DFT results

VNiSi (space group C2/m)
functional: HSE03
volume: 12.1 Å³/atom

cubic GeTe
functional: optB88-vdW
remark: doubtful: it includes the strain energy of another functional's geometry
formation enthalpy: -0.12 eV per atom
experiment: GeTe (R3m): formation enthalpy = -33.4 kJ/mol (298 K)

Ge2Si (space group I4/mcm)
functional: HSE
remark: without LO-TO splitting
maximum zone-center phonon frequency (no LO-TO splitting): 243 cm⁻¹

SnCaS2 (space group P4/mmm), -3% biaxial strain in the (001) plane
functional: optB88-vdW
strain energy: 22.56 meV atom⁻¹
⟨σ_∥⟩ (tension positive): -5.395 GPa

Pb3S2Br2 (space group C2/m)
functional: r²SCAN
volume: 33.3 Å³/atom

GaCuSeS (space group Cc)
functional: B3LYP
calculated energy band gap: 2.00 eV
experiment: GaCuSeS (I-42d): band gap = 2.08 eV (experimental value quoted from Samanta)

Zn3Ca3S4Te2 (space group P3m1)
functional: r²SCAN
volume: 27.8 Å³/atom

ordered Ga0.5Al0.5Sb (space group P2/m)
functional: M06-2X
remark: doubtful
calculated direct gap E_g,dir: 2.465 eV